First-principles data

Q: What does DFT-PBEsol give for Mo₅GeSi₄ in P4/mmm?
A: The volume per atom is 14 Å³/atom.

Q: What does SOGGA give for MgScTiCSn in Pmmm (uniaxial strain ε = +1.5% along [010])?
A: The volume per atom is 17 Å³/atom.

Q: What does DFT-HSE06 give for Fe₂SrC₂ in I4/mmm?
A: The volume per atom is 13 Å³/atom.

Q: What does DFT-r2SCAN give for FrCs4HBr4 in I4/m?
A: The volume per atom is 47 Å³/atom.

Task: estimate the PET-OMat-S+D3(BJ) (machine-learned potential) result for MoW₃S₂Se₆ in P3m1 (under biaxial strain of +1.5% in the (0001) plane).
Answer: volume per atom 20 Å³/atom

Task: estimate the PET-OMat-S (machine-learned potential) result for ferruccite (NaBF₄) in Cmcm (1.5 GPa).
Answer: volume per atom 12 Å³/atom
In experiments on NaBF4 (Cmcm) at ambient pressure, the volume is 12.11 Å³/atom (diffraction).

Q: What does DFT-r2SCAN give for Al₂Co in Cmcm?
A: The volume per atom is 13 Å³/atom.

Task: estimate the rVV10 result for PbZrTiSe₆ in R3.
Answer: volume per atom 26 Å³/atom

Q: What does MACE-MPA-0 (machine-learned potential) give for AlAuNb in P6₃/mmc?
A: The volume per atom is 17 Å³/atom.

Task: estimate the optB88-vdW result for IrBa₂ in P6₃mc (remark: doubtful: it relaxed to a cell whose proportions differ from the given one's by over 8%).
Answer: volume per atom 41 Å³/atom

Q: What does r²SCAN+SOC give for AgRu2 in I4/mcm?
A: The volume per atom is 16 Å³/atom.

Task: estimate the DFT-PBEsol result for Sc3Pd2Zn in P4/mmm.
Answer: volume per atom 18 Å³/atom